Computed values

When Ga2PSb (space group P-4m2, no. 115) is calculated with PBEsol, the E_f is -0.19 eV/atom.

When VNbC (space group I-4m2, no. 119) is calculated with r2SCAN, the E_f is -0.40 eV/atom.

We ran PBEsol on ZrVB2 (space group P4/mmm, no. 123) and found that its E_f is -0.26 eV/atom.

We ran PBE on B2 RuAl (space group Pm-3m, no. 221) and found that its E_f is -0.65 eV/atom. Experimentally, it has a formation enthalpy of -109 kJ/mol (calorimetry).